Simulation summary

[PET-OMAD-S (machine-learned potential)] Si2GeSn (space group Pmm2), neutral Sn vacancy, under +2% of biaxial strain in the (001) plane ({001} on the underlying tetragonal axes), 32-atom cell, from the pure elements: ΔE_f = 2.41 eV
[PET-MAD-S 1.6 (machine-learned potential)] Cd3SSeTe (space group Cm): heat of formation = -0.71 eV/atom
[PBEsol] Li5NCl2 (space group R-3m), (11-20) surface, 3.6 Å film: surface energy = 0.39 J/m²
[PET-OMat-S (machine-learned potential)] TiAl (space group P-6m2): mean atomic volume = 16.6 Å³/atom
[PBE] ZrSnO4(0 0 1) slab (space group I41/amd), film 3.4 angstroms in thickness: average nearest-neighbor distance ⟨d_NN⟩ = 1.831 Å, film thickness (nucleus to nucleus) = 3.739 Å, shortest interatomic contact = 1.515 Å
[PBEsol] ordered Si0.5Ge0.5 (space group Pm), neutral vacant Si site (site 3 of 4), 32-atom simulation cell: calculated gap between the highest occupied and lowest unoccupied levels = 0.000 eV
[PBE] Nb3CN2 (space group R32), neutral vacant C site, 24-atom simulation cell: near-Fermi-level density of states (DOS, window half-width ≈ 0.4 eV) = 0.314 states/eV per atom
[MACE-MPA-0 (machine-learned potential)] Cu2O (space group Pn-3m), neutral O interstitial, 24-atom cell, O-rich: ΔE_f = -0.49 eV
[HSE06] Sb2Se2Te, As substituting for Te in a sheet, 1/7 substitution (remark: doubtful: the k-mesh, or the interpolation on it, may be too coarse): calculated largest gap near E_F = 0.876 eV, net spin magnetisation per cell = 1 μ_B, maximum atom-resolved spin moment = 0.086 μ_B
[HSE06@PBE] ordered In0.75Ga0.25Se0.5S0.5 (space group P3m1): calculated band gap E_g = 1.31 eV
[PBEsol] Si (space group C2/m): mean atomic volume = 20.9 Å³/atom [observed: Si (Fd-3m): volume = 20.02 Å³/atom (300 K, diffraction)]
[PW91] PdPt3 (space group Pm-3m) (remark: doubtful: it includes the strain energy of another functional's geometry): heat of formation = -0.03 eV/atom
[PBEsol] AlCu (space group R-3m), (10-10) surface, 5.6 Å film (remark: doubtful: it includes the strain energy of another functional's geometry): surface energy = 1.43 J/m²
[r²SCAN+rVV10] MoSSe (space group P-6m2), Sb substituting for Se, doped at 1 in 8, biaxially strained by +2% in the (0001) plane (remark: doubtful: it includes the strain energy of another functional's geometry): substitution energy = 2.15 eV
[MACE-MPA-0 (machine-learned potential)] α-Ge: v_L (polycrystal) = 5.019 km s⁻¹, polycrystalline transverse sound velocity = 2.867 km s⁻¹, Debye temperature Θ_D from the average sound velocity = 331.7 K [observed: longitudinal speed of sound = 5.41 km/s, transverse speed of sound = 3.18 km/s (298 K, quasi-isotropic), Debye temperature = 360 K (3-layer polytype, calorimetric, fitted where Cm = half of 3R)]
[PBE] Ba3Zn2As4(0 1 0) slab (space group C2/m), film 6.8 angstroms in thickness: average nearest-neighbor distance ⟨d_NN⟩ = 2.701 Å, film thickness (nucleus to nucleus) = 4.723 Å, shortest interatomic contact = 2.348 Å
[PBE] ordered TaW0.5Mo0.5P2 (space group Cm) (remark: doubtful: it includes the strain energy of another functional's geometry): heat of formation = -0.72 eV/atom
[PBE] Ba3SrNb2O9 (space group P-3m1), Ti substituting for Nb, 1/4 substitution (remark: doubtful: the moment doesn't fit the electron count, so bands are partly filled on this k-mesh): net spin magnetisation per cell = 0.898 μ_B, maximum atom-resolved spin moment = 0.129 μ_B
[PET-OMat-S (machine-learned potential)] Mg2AuCu3 (space group R-3m), neutral Mg on the Au site, 24-atom supercell under -0.75% (0001) biaxial strain ({111} of the parent cubic lattice), pure-element chemical potentials: ΔE_f = 0.85 eV
[PBEsol] PbO, freestanding sheet: ionization energy = 4.69 eV
[PET-OMat-S (machine-learned potential)] Mg2ZnO3(0 0 1) slab (space group Immm), film 4.5 angstroms in thickness: surface energy = 2.15 J/m²
[PBE+D3(BJ)] Ta2W2O11 (space group R-3m) (remark: doubtful): c = 25.48 Å
[LDA] Ag2PbGeS4 (space group Aem2): near-Fermi-level density of states (DOS, window half-width ≈ 0.4 eV) = 0.125 states/eV per atom
[LDA] brookite TiO2(0 1 0) slab (space group Pbca), film 13.8 angstroms in thickness: calculated E_g^dir = 2.222 eV [observed: bulk TiO2 (brookite, Pbca): band gap = 3.2 eV (approximate)]
[PBEsol] MgCd2Zn3O6 (space group P3m1), neutral vacant Zn site (site 1 of 3), relative to the pure elements, supercell of 36 atoms (remark: doubtful: it includes the strain energy of another functional's geometry): ΔE_f = 6.24 eV
[PBEsol] MnFe2Co2 (space group Immm) (remark: doubtful): a = 2.442 Å, unit-cell parameter b = 3.470 Å, c = 12.28 Å, calculated density = 9.082 g/cm³, average nearest-neighbor distance ⟨d_NN⟩ = 2.434 Å, shortest interatomic contact = 2.432 Å
[r2SCAN] Cr3TaCN3(11-20) slab (space group P3m1), film 5.5 angstroms in thickness (remark: doubtful): WF = 4.14 eV
[WC] HfTa2C3, (001) film, about 10 Å thick ({110} on the underlying cubic axes), with W for the outermost Ta: calculated band gap E_g = 0.00 eV
[LDA] ordered TaW0.5Mo0.5N2 (space group P-6m2), neutral vacant Mo site, relative to the pure elements, supercell of 32 atoms (remark: doubtful: it includes the strain energy of another functional's geometry): ΔE_f = 2.85 eV
[RPBE] rutile SnO2 (space group P42/mnm), (100) surface, 11.9 Å film: calculated E_g^dir = 0.830 eV [observed: bulk SnO2 (P42/mnm): band gap = 3.6 eV (bulk)]
[PBE] Ni2Ge (space group P63/mmc): a = 4.031 Å, c = 5.095 Å, calculated density = 8.802 g/cm³, average nearest-neighbor distance ⟨d_NN⟩ = 2.401 Å, shortest interatomic contact = 2.327 Å [observed: a = 3.96 Å (NiAs type)]
[PBE] LiNbO2(11-20) slab (space group P63/mmc), film 4.3 angstroms in thickness (remark: doubtful: it includes the strain energy of another functional's geometry): surface energy = 2.16 J/m²